Calculated properties

According to HSE, ordered Ga$_{0.5}$Al$_{0.5}$P$_{0.75}$Sb$_{0.25}$ (C2, No. 5) (in the unit cell of Ga$_{2}$Al$_{2}$As$_{3}$Sb) has a calculated E$_{g}$ (direct) of 1.674 eV.
At the CAM-B3LYP level, ordered AlP$_{0.5}$As$_{0.5}$ (Pmc2$_{1}$, No. 26) shows a calculated E$_{g}$ (direct) of 5.281 eV.
According to evGW@r2SCAN, Y$_{4}$Ba$_{3}$O$_{9}$ (R3, No. 146) has a calculated E$_{g}$ (direct) of 5.153 eV. Measurements on it find a band gap of 5.59 eV (powder, diffuse reflectance).
According to GGA-PBEsol, SnScIO$_{6}$ (P312, No. 149) has a calculated E$_{g}$ (direct) of 0.940 eV.
According to HSE, InGa4Al2As7 (R3m) (on the lattice of InGa4Al2P7) has a calculated E$_{g}$ (direct) of 1.770 eV.
At the M06-SX level, ordered In$_{0.5}$Al$_{0.5}$P$_{0.5}$As$_{0.5}$ (Pmm2, No. 25) ((001) plane strained biaxially by +3%, remaining dimensions unchanged) shows a calculated E$_{g}$ (direct) of 1.612 eV.
At the HLE16 level, NiSrSeO$_{6}$ (P312, No. 149) (in the unit cell of SrNiTeO$_{6}$) shows a calculated E$_{g}$ (direct) of 0.907 eV.
According to HSEsol, Ga2CS (I-42d) has a calculated E$_{g}$ (direct) of 2.432 eV.
According to r²SCAN, ordered AlAs$_{0.75}$Sb$_{0.25}$ (P3m1, No. 156) has a calculated E$_{g}$ (direct) of 1.067 eV.
According to LDA, InGaBAlP4 (Pm) (-3.6% uniaxial strain along [001], other dimensions held) has a calculated E$_{g}$ (direct) of 0.579 eV.
According to GGA-PBEsol, ordered In$_{0.25}$Ga$_{0.5}$Al$_{0.25}$P (P$\bar{4}$2m, No. 111) has a calculated E$_{g}$ (direct) of 1.368 eV.
According to DD-r2SCANH, Ag2LiGaF6 (Fm-3m) has a calculated E$_{g}$ (direct) of 7.150 eV.